First-principles data

1. Dy3Te2Tl (Immm, no. 71), temperature: 300: Boltzmann equation in the hybrid HSE06 mean width of the phonons, as a share of their frequency, at 300 K by the Boltzmann equation in HSE06 0.72 %, share of the lattice thermal conductivity that is tunnelling between modes at 300 K by the Boltzmann equation in HSE06 1.57 %
2. hcp Hf (P63/mmc): r²SCAN volume 22 Å³/atom; vs experiment: volume = 22.35 Å³/atom (diffraction)
3. Hf3O8Sn (P1, no. 1): r²SCAN density 9.29 g/cm³, energy above competing phases 34 meV/atom, cohesive energy 7.04 eV/atom
4. OSTh (P4/nmm, no. 129): Boltzmann equation in the hybrid HSE06 share of the lattice thermal conductivity that is tunnelling between modes at 300 K by the Boltzmann equation in HSE06 1.19 %, ratio of the best direction's lattice thermal conductivity to the worst's at 300 K by the Boltzmann equation in HSE06 1.69, lattice thermal conductivity in its worst direction at 300 K by the Boltzmann equation in HSE06 7.50 W/(m K), mean width of the phonons, as a share of their frequency, at 300 K by the Boltzmann equation in HSE06 1.27 %, mean lattice thermal conductivity at 300 K by the Boltzmann equation in HSE06 10.95 W/(m K), mean lattice thermal conductivity in HSE06 at 300 K in grains of 20 nm 4.28 W/(m K)
5. BeCu2GeS4 (I-4, no. 82), temperature: 600, bands: hse06, carriers: electrons, doping: 19: derived from AMSET without the carriers' screening of phonons (r2SCAN's bands fitted to HSE06's, with spin-orbit coupling), and from the phonons' Boltzmann equation (r2SCAN) peak figure of merit with electrons at 600 K for the lattice scaled from 300 K 0.162
6. CdO5Zn4 (Cmc2_1, no. 36): r²SCAN static dielectric constant 10
7. InVO2(SeO3)2 (Pm): r2SCAN+rVV10 calculated band gap 2.2 eV
8. CaCd2Se4Zn (I-4, no. 82), (110) surface: r2SCAN+rVV10 surface energy 0.5 J/m2
9. MgHgTeSe (R3m): Boltzmann equation in r2SCAN+rVV10 share of the lattice thermal conductivity that is tunnelling between modes at 300 K by the Boltzmann equation in r2SCAN 5.63 %, ratio of the lattice thermal conductivity in r2SCAN with dispersion forces at 300 K in the best direction to that in the worst 2.13, lattice thermal conductivity in r2SCAN with dispersion forces at 300 K in the worst direction 0.91 W/(m K), mean width of the phonons, as a share of their frequency, in r2SCAN with dispersion forces at 300 K 6.9 %, mean lattice thermal conductivity at 300 K by the Boltzmann equation in r2SCAN 1.59 W/(m K)
10. BrLaO (P4/nmm, no. 129): AMSET (on r2SCAN's bands) mobility of electrons in the photodiode 10.3 cm²/(V s), mobility of holes in the photodiode 4.9 cm²/(V s)
11. LiMn16O32 (Pm): r2SCAN+U free path beyond which half of the heat is carried at 300 K by the Boltzmann equation in r2SCAN+U 80.1 nm, share of the heat-carrying phonons' scattering that is by four-phonon collisions at 300 K by the Boltzmann equation in r2SCAN+U 5.0 %
12. O9SnV3 (Cc, no. 9): r2SCAN+U bulk modulus 63 GPa
13. Ag5Al2 (C2/c, no. 15): r²SCAN volume 17 Å³/atom
14. Al8As7Sb (F-43m, no. 216): r2SCAN, from the elastic constants longitudinal sound speed of a polycrystal 5.85 km/s, shear sound speed of a polycrystal 3.37 km/s, Debye temperature from the elastic constants 385 K
15. Ag2CdGeSeTe3 (Cm, no. 8): r2SCAN+rVV10 volume 30 Å³/atom
16. TmTaC2 (R-3m): r²SCAN width of the hyperbolic range of photon energy 0.00 eV, chroma C* 3, lightness L* 74, redness a* -1, yellowness b* 3, least plasma energy over polarisations 3.44 eV
17. Gd4O4Se3 (Cm): r²SCAN volume 19 Å³/atom
18. Li7Nb8O24 (P1, no. 1): r²SCAN (remark: the magnetic order is undecided) largest atomic moment 0.72 μB, magnetisation 0.03 T, lead of parallel spins over the best other order 0.0 meV per magnetic atom
19. CF2Y2 (P-3m1, no. 164): HSE06 calculated least direct gap 2.15 eV
20. AlCZr3 (Cmcm, no. 63): r2SCAN, for the best-conducting or the mean polarisation (remark: above a zero of ε1 at 1.76 eV that is too damped to count) energy of the lowest plasmon for the best-conducting or the mean polarisation 17.01 eV
21. B1 SSc: isotropic Eliashberg theory in r2SCAN superconducting temperature by isotropic Eliashberg theory 8.5 K; vs experiment: superconducting temperature = 4.8 K (by specific heat, on a polycrystal)
22. BiSbTe3 (R3m, no. 160), (01-18) surface: r2SCAN+rVV10 surface energy 0.3 J/m2
23. Mn4Na3Te6 (C2/m, no. 12): r²SCAN formation energy -0.7 eV/atom
24. AgAuO2 (P2_1/c, no. 14): Boltzmann equation in r2SCAN share of the lattice thermal conductivity that is tunnelling between modes at 300 K by the Boltzmann equation in r2SCAN 1.86 %, ratio of the best direction's lattice thermal conductivity to the worst's at 300 K by the Boltzmann equation in r2SCAN 1.61, lattice thermal conductivity in its worst direction at 300 K by the Boltzmann equation in r2SCAN 5.59 W/(m K), mean width of the phonons, as a share of their frequency, at 300 K by the Boltzmann equation in r2SCAN 1.32 %, mean lattice thermal conductivity in r2SCAN at 300 K 6.75 W/(m K)
25. murdochite-type Ni6MnO8 (Fm-3m), temperature: 300: Boltzmann equation in r2SCAN+U mean width of the phonons, as a share of their frequency, in r2SCAN+U at 300 K 1.6 %, share of the lattice thermal conductivity that is tunnelling between modes at 300 K by the Boltzmann equation in r2SCAN+U 2.93 %
26. MnNi4 (I4/m, no. 87): r2SCAN+DMFT at 600 K with a fixed double counting resistivity's change with a tenth of the assumed scattering rate 25 %, paramagnet's power factor at 600 K by DMFT 0.4 μW/(cm K²), paramagnet's electronic thermal conductivity at 600 K by DMFT 24.7 W/(m K)
27. AsO2 (Pnma): r2SCAN+rVV10 lattice thermal conductivity along a at 300 K by the Boltzmann equation in r2SCAN 1.88 W/(m K), lattice thermal conductivity along b at 300 K by the Boltzmann equation in r2SCAN 4.14 W/(m K), lattice thermal conductivity along c at 300 K by the Boltzmann equation in r2SCAN 2.01 W/(m K), free path beyond which half of the heat is carried at 300 K by the Boltzmann equation in r2SCAN 10.2 nm, mean lattice thermal conductivity with one isotope of each element at 300 K by the Boltzmann equation in r2SCAN 2.69 W/(m K), share of the heat-carrying phonons' scattering that is by four-phonon collisions at 300 K by the Boltzmann equation in r2SCAN 15.8 %
28. NbSe3Ta (P2_1/m, no. 11): r2SCAN+rVV10 formation energy -1.0 eV/atom
29. LiS2Si (P2/m, no. 10): AMSET without the carriers' screening of phonons (r2SCAN's bands fitted to HSE06's, with spin-orbit coupling) share of polar phonons in the pure crystal's scattering of electrons at 600 K 82 %, ratio of the best axis's peak power factor with electrons at 600 K by AMSET to the worst axis's at that doping 71.0, peak power factor with electrons at 600 K by AMSET along the best axis 18.6 μW/(cm K²), conductivity with 10¹⁹ electrons per cm³ at 600 K by AMSET 19 S/cm, mobility with 10¹⁹ electrons per cm³ at 600 K by AMSET 12 cm²/(V s)
30. N5TaY4 (I4, no. 79): r²SCAN volume 14 Å³/atom
31. SrDy2O4 (Fd-3m): r²SCAN (remark: 4f levels left out) calculated band gap 4.2 eV
32. Er2Ga3Pd (Cm, no. 8): r²SCAN formation energy -0.8 eV/atom